Simulation summary

RhCo (space group P-6m2, No. 187), (11-20) face, 4.0 Å film by PBE -> net magnetization 1.47 Bohr magnetons per atom
Ta3VSe8 (space group C2/m, No. 12), ultrathin sheet, 1 layer by LDA -> net magnetization 0.05 Bohr magnetons per atom
MnRhP4 (space group P2/m, No. 10) by PBE+rVV10L -> net magnetization 0.02 Bohr magnetons per atom
Fe (space group Fm-3m, No. 225) by PBEsol (remark: doubtful) -> net magnetization 0.17 Bohr magnetons per atom [lab value: Fe (Im-3m): saturation moment per atom 2.22 μB (ground state)]
Fe2Ni, (10-10) slab, about 10 Å thick ({211} on the underlying cubic axes) by PBE -> net magnetization 2.02 Bohr magnetons per atom
L10-ordered MnGa, (110) face, 11.5 Å film by PBE -> net magnetization 1.38 Bohr magnetons per atom
CoNiBr4 (space group C2/m), sheet, 2 layers by PBE -> net magnetization 0.83 Bohr magnetons per atom
monoclinic Cr3Te4, (110) face, 11.2 Å film by PBE -> net magnetization 1.43 Bohr magnetons per atom
Fe3Mo (space group Fm-3m, No. 225) by PBE -> net magnetization 1.50 Bohr magnetons per atom
L10 NiFe, (101) face, 10.3 Å film by r2SCAN+rVV10 -> net magnetization 1.81 Bohr magnetons per atom
quaternary Heusler RuFeCoSi by PBE -> net magnetization 1.13 Bohr magnetons per atom [lab value: saturation moment per atom 1.2 μB (5 K, isothermal magnetisation)]
CoCu2, (001) slab, about 11 Å thick, with Ru for the outermost Cu by PBEsol -> net magnetization 0.05 Bohr magnetons per atom
NaFeO2 (space group R-3m, No. 166) by LDA -> net magnetization 0.25 Bohr magnetons per atom
fcc Ni, (111) face, 8.1 Å film by r²SCAN -> net magnetization 0.77 Bohr magnetons per atom
Co3Au (space group Pm-3m), (111) surface, 6.3 Å film by PBEsol -> net magnetization 1.31 Bohr magnetons per atom
CaMnO3 (space group Pnma, No. 62), (100) face, 5.4 Å film by r²SCAN (remark: not the ground state) -> net magnetization 0.60 Bohr magnetons per atom
Fe3Sn (space group P63/mmc, No. 194) by WC -> net magnetization 1.70 Bohr magnetons per atom [lab value: saturation moment per atom 1.7 μB (single crystal, 2 K, SQUID magnetometry)]
VCl3, ultrathin sheet by r²SCAN -> net magnetization 0.50 Bohr magnetons per atom
TiMn2Sn (space group Ama2, No. 40), (100) face, 8.8 Å film by PBEsol (remark: doubtful) -> net magnetization 0.72 Bohr magnetons per atom
CrSeTe (space group P3m1), sheet, 1 layer by PBEsol -> net magnetization 0.79 Bohr magnetons per atom
K2MnF4 (space group I4/mmm) by LDA -> net magnetization 0.71 Bohr magnetons per atom
gupeiite (Fe3Si), (110) face, 7.8 Å film by PBEsol -> net magnetization 1.42 Bohr magnetons per atom
VAlBi (space group P3112, No. 151) by TPSS -> net magnetization 0.30 Bohr magnetons per atom
Co (space group Fm-3m, No. 225), (111) face, 6.0 Å film by WC -> net magnetization 1.71 Bohr magnetons per atom